First-principles data

PET-MAD-S 1.6 (machine-learned potential) gives Cd2NF (space group I41/amd) a mean atomic volume of 14.6 Å^3/atom.
DFT (r2SCAN) predicts that PtPd$_{3}$Si$_{8}$ (space group Pm$\bar{3}$m) has a mean atomic volume of 16.0 Å^3/atom.
DFT (r2SCAN) gives Pb$_{3}$BeS$_{4}$ (space group I$\bar{4}$2m) a mean atomic volume of 28.8 Å^3/atom.
MACE-MPA-0 (machine-learned potential) gives germanium oxide (GeO$_{2}$) (space group C2) a mean atomic volume of 17.1 Å^3/atom. In the lab, GeO2 (P42/mnm) shows a volume of 9.22 Å³/atom (diffraction).
MS-PBEl predicts that gallium(II) oxide (GaO) (space group Immm) has a mean atomic volume of 13.8 Å^3/atom.
HISS gives Al$_{2}$Ca$_{2}$SrAs$_{4}$ (space group C2/m) a mean atomic volume of 26.5 Å^3/atom.
DFT (LDA) gives HgK$_{2}$SiSe$_{4}$ (space group I$\bar{4}$2m) (+2.4% uniaxial strain along [001]) a mean atomic volume of 25.4 Å^3/atom.
PET-OMat-S (machine-learned potential) predicts that Ni$_{2}$Co$_{4}$ScLaC$_{2}$ (space group I4/mmm) has a mean atomic volume of 12.1 Å^3/atom.
HSE06+D3(BJ) gives β-HfNBr (space group R-3m) a mean atomic volume of 17.7 Å^3/atom. Experiment gives HfNBr (Pmmn) a volume of 21.12 Å³/atom (diffraction).
DFT (LDA) predicts that InK$_{2}$F$_{5}$ (space group P4/mmm) has a mean atomic volume of 17.6 Å^3/atom.
PET-OMAD-S (machine-learned potential) gives chalcopyrite copper aluminum sulfide (space group I$\bar{4}$2d) a mean atomic volume of 18.0 Å^3/atom. Experiment gives it a volume of 18.38 Å³/atom (diffraction).
PET-OMAD-S (machine-learned potential) gives CdHfSc$_{2}$C (space group P4/mmm) a mean atomic volume of 18.0 Å^3/atom.